DFT results

| Formula | Space group | Case | Functional | Remark | Result | experiment |
|---|---|---|---|---|---|---|
| In2CuAgAu2 | P-4m2 | - | r²SCAN | - | unit-cell parameter a 4.214 Å; cell parameter along the c axis 7.091 Å; D_calc 10.48 g/cm³; ⟨d_NN⟩ 2.736 Å | - |
| HfGeSe4 | I41/a | - | AM05 | - | electronic density of states near the Fermi level (within about 0.4 eV) 0.286 states/eV per atom | - |
| PtCaSiGe2 | I4mm | - | HISS | - | electronic density of states near the Fermi level (within about 0.2 eV) 0.243 states/eV per atom | - |
| ScNaAs2O7 | C2 | - | GGA-PBEsol | - | mean atomic volume 13.1 Å³/atom | - |
| CsBiSTe | R3m | - | LDA | - | calculated band gap E_g 1.29 eV | - |
| Ta2WTi2 | I4mm | - | r²SCAN+SOC | - | mean atomic volume 17.1 Å³/atom | - |
| Sn2ZrS4Se2 | P3m1 | under an applied pressure of 4 GPa | PET-OMat-S+D3(BJ) (machine-learned potential) | without LO-TO splitting | highest optical phonon frequency at Γ 359 cm^-1 | - |
| Si5C | P3m1 | at 6 GPa | r²SCAN | - | ΔV/V -5.106 % | - |
| CaBa4Te5 | R-3m | - | PET-OMat-S (machine-learned potential) | - | ΔH_f -1.75 eV per atom | - |
| Y2SbO2 | I4/mmm | - | LDA | - | mean atomic volume 18.5 Å³/atom | - |
| SnSeS4 | P2/m | at 2 GPa | PBE0 | - | calculated band gap E_g 2.20 eV | - |
| Sc4N2SbTe | P-6m2 | - | r²SCAN | - | calculated band gap E_g 0.00 eV | - |
| ZnFe2MnN | P4/mmm | (110) biaxial strain, ε = +2% | PBEsol+SOC | - | net magnetization 1.40 μB per atom | - |
| NaKTeBr4Cl2 | C2 | - | GGA-PBEsol | - | mean atomic volume 34.3 Å³/atom | - |
| AlZn4Cu2Si | P-6m2 | at the lattice parameters of Pt2Zn4AlSi | HSE12s | - | electronic density of states near the Fermi level (within about 0.2 eV) 0.249 states/eV per atom | - |
| Ti5Cd | P-6m2 | under an applied pressure of 10 GPa | HSE | - | electronic density of states near the Fermi level (within about 0.2 eV) 0.444 states/eV per atom | - |
| CuCs5SbAs | R3m | - | HSE | - | unit-cell parameter a 6.384 Å; cell parameter along the c axis 28.99 Å; D_calc 4.503 g/cm³; ⟨d_NN⟩ 3.262 Å | - |
| HfVSe3Te | P3m1 | - | r²SCAN+D3(BJ) | - | mean atomic volume 23.9 Å³/atom | - |
| Ga3La2Sr | P4/mmm | - | HSE | - | incompressibility 46 GPa | - |
| lithium aluminum selenide | R-3m | - | r²SCAN | - | calculated minimum vertical band gap 2.592 eV | LiAlSe2 (Pna21): band gap 3.6 eV (powder, optical band gap) |
| FeNi2HgN | P4/mmm | on the lattice of FeNi2ZnN | GGA-PBEsol | - | electronic density of states near the Fermi level (within about 0.2 eV) 0.846 states/eV per atom; spin polarization near E_F -20.33 %; largest on-site spin moment 1.627 μB | - |
| Al3InP3Sb | P3m1 | - | PET-OMat-S (machine-learned potential) | - | ΔH_f -0.35 eV per atom | - |
| CoIr3 | Pm-3m | - | LDA | doubtful | average band velocity magnitude at E_F 3.845 10⁵ m/s | - |
| manganese telluride | P6_3mc | at the lattice parameters of CdTe | LDA | without LO-TO splitting | highest optical phonon frequency at Γ 163 cm^-1 | MnTe (F-43m): highest zone-centre phonon 190 cm⁻¹ (film, 17 K, Raman scattering) |